Simulation summary

compound; symmetry; system; functional; remark; total magnetic moment per atom [Bohr magnetons per atom]; measured
ordered Mn3Sn0.5Ge0.5C; P4/mmm; -3% isotropic strain within the (001) plane; DFT (PBE); -; 0.6; unstrained Mn3Sn0.5Ge0.5C (alloy, Pm-3m): saturation moment per atom 0.144 μB (1.8 K, isothermal magnetization M(H))
CsMgFeF6; Imma; -; r2SCAN meta-GGA; -; 0.0; -
VTeSe; -; two-dimensional crystal, keeping the NbTeSe lattice; DFT (PBEsol); -; 0.3; -
LuCo4B; P6/mmm; spins ferromagnetic; DFT (PBE); -; 0.6; LuCo4B (P6/mmm): saturation moment per atom 0.357 μB
MnIrSi; Pnma; -; DFT (PBEsol); -; 1.1; -
AgCrF3; I4/mcm; ferromagnetic (101) sheets with alternating magnetization; DFT-LDA; -; 0.0; -
Co3SeSn2O; R3m; -; DFT (PBEsol); -; 0.1; -
KFe2As2; I4/mmm; -; DFT-LDA; -; 0.3; -
Sr2FeTaO6; P4/mmm; +1.6% uniaxial deformation along [100]; DFT-LDA; -; 0.4; -
TiBiAl2O6; R32; -; DFT (PBE); -; 0.1; -
Sr2ZrRuO6; I4/m; -; HSE06 hybrid DFT; -; 0.2; -
W2PtReS8; P3m1; -; DFT-LDA; -; 0.0; -
ScGdO3; P3m1; -; r2SCAN meta-GGA; -; 1.4; -
La3Mn3Al2C2; P-4m2; at 4 GPa; r2SCAN meta-GGA; -; 0.9; -
AgCrSSe; R3m; uniaxial strain ∥ [0001]: +1.5%, transverse dimensions constant; LDA+U; -; 0.8; -
CoNi; R-3m; -; DFT-LDA; -; 1.1; Co0.5Ni0.5 (alloy, fcc, Fm-3m): saturation moment per atom 1.173 μB (298 K)
PdNi9Al2; P4/mmm; (001) in-plane biaxial strain of -3%, no out-of-plane cell relaxation; DFT-LDA; doubtful; 0.2; -
Bi2FeAlO6; P4/mmm; pressure: 6 GPa; DFT (PBEsol); -; 0.2; -
CuMnRh2F12; P-1; -; AM05; not the ground state; 0.3; -
CeCuSn; P6_3mc; -; r2SCAN meta-GGA; -; 0.3; saturation moment per atom 0.3333 μB (in a saturating field, 5 K, VSM magnetisation at 80 kOe)
potassium hexafluoromanganate; Fm-3m; -; PBE0; -; 0.3; -
Fe2CoPd; P4/mmm; keeping the Fe2CoNi lattice; DFT (PBE); -; 1.9; -
LaGdO2Te; P3m1; -; HSE06 hybrid DFT; -; 1.4; -
Fe2AsSb; Amm2; -; DFT (PBEsol); -; 0.5; -